Calculated properties

With PBE, we obtain for Cr3Te2Se2 in C2/m a heat of formation of -0.34 eV/atom.

Calculations on SrCeN2 in No. 141 with r2SCAN yield a heat of formation of -1.36 eV/atom.

With r2SCAN, we obtain for Cs2CdGeI6 in No. 160 a heat of formation of -1.02 eV/atom.

With r2SCAN, we obtain for Ca2Mg4Ta3N9 in No. 1 a heat of formation of -1.31 eV/atom.

With HSE06, we obtain for lithium calcium silicate in No. 121 a heat of formation of -2.78 eV/atom.

Calculations on Ru2B9N9 in R3m with r2SCAN yield a heat of formation of -1.05 eV/atom.

Calculations on SbBrCl2 in No. 62 with r2SCAN+D4 yield a heat of formation of -0.94 eV/atom.

With r2SCAN+D4, we obtain for Hg7O6F2 in C2 a heat of formation of -0.65 eV/atom.

Calculations on SnCl2 in Pmc21 with r2SCAN+rVV10 yield a heat of formation of -1.12 eV/atom. Experimentally, SnCl2 (Pnma) has a formation enthalpy of -325.1 kJ/mol (298 K, tabulated standard enthalpy of formation).

With r2SCAN, we obtain for Ba5La3As6 in R3 a heat of formation of -1.46 eV/atom.

Calculations on Li9Mg3Ir4 in No. 215 (NM calculation) with r2SCAN yield a heat of formation of -0.09 eV/atom.

With r2SCAN, we obtain for NiFe2S4 in No. 227 a heat of formation of -0.47 eV/atom.

With r2SCAN, we obtain for Ca3Pt4Ga4 in No. 217 a heat of formation of -0.93 eV/atom.

Calculations on lanthanum oxytelluride in No. 164 (NM calculation) with r2SCAN yield a heat of formation of -3.19 eV/atom.

With r2SCAN+U, we obtain for ZnNiF4 in No. 65 a heat of formation of -2.46 eV/atom.

With r2SCAN, we obtain for Sr2Fe2O5 in P4/mmm a heat of formation of -2.36 eV/atom. In the lab, Sr2Fe2O5 (Ima2) shows a formation enthalpy of -509.6 kcal/mol (298 K).